Calculated properties

Li2TlAsBr6 in R-3 was studied in MACE-MPA-0 (machine-learned potential), where its V/N equals 32 Å³ per atom.
BaSrAsI in R3m, no. 160 ((11-20)-plane biaxial strain: -1.6%) was studied in GGA-PBEsol, where its V/N equals 37 Å³ per atom.
Experiment gives BaCO3 (Pnma) a volume of 15.22 Å³/atom (diffraction). Within r²SCAN, BaCO3 in Imm2, no. 44 is found to have a V/N of 16 Å³ per atom.
Within AM05, WAl in I41/amd, no. 141 is found to have a V/N of 15 Å³ per atom.
CsLiMgO2 in C2/m was studied in r²SCAN, where its V/N equals 15 Å³ per atom.
InGaAl2N4 in C2/m (at 12 GPa) was studied in r²SCAN, where its V/N equals 9 Å³ per atom.
When K4OBr2 (I4/mmm) is measured, the volume is 31.25 Å³/atom (diffraction). Within GGA-PBEsol, anti-K2NiF4-type K4OBr2 is found to have a V/N of 30 Å³ per atom.
BiTeF in P63mc, no. 186 ((0001)-plane biaxial strain: +1%) was studied in GGA-PBEsol, where its V/N equals 27 Å³ per atom.
Experiment gives TaPd3 (I4/mmm) a volume of 15.01 Å³/atom (diffraction). Within revTPSS, TiAl3-type TaPd3 is found to have a V/N of 15 Å³ per atom.
Within LDA, K2NaBi in F-43m, no. 216 is found to have a V/N of 32 Å³ per atom.
FeNiO3 in R-3, no. 148 was studied in GGA-PBEsol (remark: doubtful), where its V/N equals 9 Å³ per atom.
Within PET-OMAD-S (machine-learned potential), TaZnGa2 in P4/mmm, no. 123 is found to have a V/N of 15 Å³ per atom.
Hf2Zr4TiVN4 in Imm2 was studied in GGA-PBEsol, where its V/N equals 14 Å³ per atom.
Within rVV10, Sr2SnPbBr8 in C2/m is found to have a V/N of 36 Å³ per atom.
When ScN (Fm-3m) is measured, the volume is 10.94 Å³/atom (diffraction). cubic ScN was studied in HSE, where its V/N equals 11 Å³ per atom.
Within HSE, MoIn4 in Im-3m, no. 229 is found to have a V/N of 26 Å³ per atom.
Within SevenNet-l3i5+D3(BJ) (machine-learned potential), Sr2Mg3O5 in Immm, no. 71 (+1.6% [001] uniaxial strain) is found to have a V/N of 13 Å³ per atom.
YScCS in P-3m1, no. 164 was studied in AM05, where its V/N equals 17 Å³ per atom.
Al5P2As3 in I-4m2 (at 6 GPa) was studied in PET-MAD-S 1.6 (machine-learned potential), where its V/N equals 20 Å³ per atom.
LaIr in P63/mmc, no. 194 was studied in HISS, where its V/N equals 25 Å³ per atom.
In2B5P3As4 in R3m, no. 160 was studied in GGA-PBEsol, where its V/N equals 16 Å³ per atom.
In experiments on unstrained MoB (I41/amd), the volume is 10.23 Å³/atom (diffraction). beta-MoB ((100)-plane biaxial strain: +3.6%) was studied in r²SCAN, where its V/N equals 11 Å³ per atom.
Within optB86b-vdW, V3SnC2 in P63/mmc, no. 194 is found to have a V/N of 12 Å³ per atom.
Within GFN1-xTB (tight binding), Ga2Al2As2PSb in P2 is found to have a V/N of 24 Å³ per atom.